When a N-on-O substitution (3-fold site) in ordered Na0.5Li0.5NbO3 [R3] (1-in-24 replacement) is calculated with SevenNet-0 (machine-learned potential), the substitution energy E_sub is 4.91 eV.

We ran DFT-PBE on a (100) slab of Fe4Ni [C2/m] (5.8 Å thick layer) and found that its computed electronic band gap is 0.00 eV.

When a (100) slab of O6PbSrTiZr [I-4] (5.7 Å thick layer) is calculated with revPBE, the conduction band minimum below the vacuum level is 1.31 eV.

When the neutral H interstitial in spinel In2MgO4 (28 atoms per supercell) is calculated with LAK (remark: doubtful), the total magnetization of the cell is 0.222 Bohr magnetons and the largest atomic spin magnetic moment is 0.028 Bohr magnetons.

We ran r2SCAN+rVV10 on BN [P-6m2] and found that its computed widest gap in the density of states around EF is 4.869 eV and its computed gap between the highest occupied and lowest unoccupied levels is 4.869 eV. When it is measured, the optical gap is 6.04 eV (deep-UV cryogenic micro-photoluminescence of the exciton).

When an atomically thin sheet of ordered SnS0.5Se0.5 [Pmc21] (3 layers thick) is calculated with rev-vdW-DF2, the cleavage energy is 0.48 J/m2.

When a (110) slab of diamond-cubic Ge [Fd-3m] (8.0 Å slab, dangling bonds saturated with H) is calculated with DFT-PBE, the conduction band minimum below the vacuum level is 3.58 eV.

When the (111) surface of fluorite-type CoSi2 [Fm-3m] (15.5 Å film) is calculated with DFT (LDA), the WF is 5.27 eV. When CoSi2 (Fm-3m) is measured, the work function is 4.4 eV.

When the (11-20) surface of PtNiSi [P3m1] (5.8 Å film) is calculated with DFT-PBE, the surface energy σ is 1.67 J/m2.

We ran DFT-PBE on the (001) surface of TlCl [Fm-3m] (6.5 Å film) and found that its surface energy σ is 0.05 J/m2.

When Ni2Cu3 [C2/m] is calculated with MACE-MPA-0 (machine-learned potential), the Voigt–Reuss–Hill shear modulus is 61.51 GPa and the Young's modulus (Voigt–Reuss–Hill average) is 162.6 GPa.

We ran PBEsol+D3(BJ) on a (010) slab of As2Ga3Sb [Imm2] (6.2 Å thick layer) (remark: doubtful: it includes the strain energy of another functional's geometry) and found that its surface energy σ is 0.99 J/m2.

When a (001) slab of CuInNa2P2 [P-4m2] (14.2 Å thick layer) is calculated with PET-OMat-S (machine-learned potential), the surface energy σ is 0.22 J/m2.

When a (110) slab of CoTi [Pm-3m] (12.5 Å thick layer) is calculated with DFT-PBE (remark: doubtful), the electronic density of states near the Fermi level (within about 0.2 eV) is 0.978 states/eV per atom.

When a (001) slab of cubic OSZr (11.4 Å thick layer) is calculated with DFT-PBEsol, the computed minimum direct energy gap is 1.964 eV.

We ran PET-OMat-S (machine-learned potential) on O8Ta2TiV [P2/m] and found that its Voigt–Reuss–Hill shear modulus is 81.40 GPa, its Young's modulus (Voigt–Reuss–Hill average) is 212.0 GPa, its maximum zone-centre vibrational frequency of the computational cell is 777.0 cm-1, its Hill-averaged Poisson ratio is 0.302, its longitudinal wave velocity of the polycrystalline aggregate is 6.422 km/s and its aggregate shear-wave velocity VS is 3.419 km/s.

When GaIn2N6Sc3 [Pm] is calculated with DFT-PBEsol, the average volume per atom is 11.3 A^3/atom.

We ran hybrid DFT (HSE06) on a neutral Te-on-Bi antisite (next to 1 Se and 5 Te) in a sheet of ordered BiSbSe0.5Te2.5 (20 atoms per supercell) and found that its WF is 4.77 eV.

When a (100) slab of TaW (approximately 8 Å thick, with Ti on the outermost Ta sites) is calculated with DFT (LDA), the WF is 3.19 eV.

When an atomically thin sheet of alpha-GeSe [Pnma] (layer number N = 1) is calculated with DFT (LDA), the valence band maximum below the vacuum level is 4.77 eV. Measurements on GeSe (orthorhombic (GeS-type, Pnma)) find an ionisation energy of 5.47 eV (photoemission).

We ran DFT (r2SCAN) on a (11-20) slab of Al2GaN3 [P-3m1] (5.8 Å thick layer) and found that its surface energy σ is 2.81 J/m2.

We ran DFT (LDA) on CoRe3 [P63/mmc] and found that its electronic density of states near the Fermi level (within about 0.2 eV) is 0.875 states/eV per atom.

When an atomically thin sheet of ordered W0.5Mo0.5O3 [Pm] (2 layers thick) is calculated with optB86b-vdW (remark: doubtful), the valence band maximum below the vacuum level is 8.90 eV.

We ran DFT-PBEsol on a neutral Ga-on-Al antisite (site 3 of 3) in ordered Ga0.5Al0.5Sb [P3m1] (36-atom supercell, referenced to the pure elements) (remark: doubtful) and found that its E_f is -0.01 eV.

We ran DFT-PBEsol on a (100) slab of famatinite-type Cu3SbSe4 (14.1 Å thick layer) (remark: doubtful: the cell's symmetry or starting geometry may have kept it from a lower structure) and found that its surface energy σ is 0.78 J/m2.

When a neutral O monovacancy (site 2 of 2) in AlO6Sc3 [R3] (40-atom supercell, referenced to the pure elements) is calculated with DFT (LDA) (remark: doubtful: it includes the strain energy of another functional's geometry), the E_f is 7.21 eV.

When a sheet of InS [P63/mmc] (3 layers) is calculated with PBE+D3(BJ), the valence band maximum below the vacuum level is 5.99 eV.

When hexagonal ReB2 [P63/mmc] is calculated with DFT-PBEsol, the unit cell dimension a is 2.895 Å and the lattice parameter c is 7.464 Å. Experiment gives it a = 2.9, c = 7.478 Å (hexagonal, powder).

When NbOSe [P63mc] is calculated with PBE+D3(BJ), the lowest ω_opt(Γ) (< 0 if imaginary) is -505.1 cm-1.

When an I-on-S substitution in Co2MgS4 [Fd-3m] (1-in-16 replacement) is calculated with hybrid DFT (HSE06) (remark: doubtful), the total magnetization of the cell is 1.006 Bohr magnetons.

When cubic perovskite BaNbO3 [Pm-3m] is calculated with DFT (r2SCAN), the Hill-averaged Poisson ratio is 0.277, the longitudinal wave velocity of the polycrystalline aggregate is 6.849 km/s, the aggregate shear-wave velocity VS is 3.803 km/s and the Debye temperature (elastic) is 525.9 K.

When a neutral O interstitial in rutile-type IrO2 (24 atoms per supercell) is calculated with DFT-PBE, the electronic density of states near the Fermi level (within about 0.4 eV) is 0.480 states/eV per atom.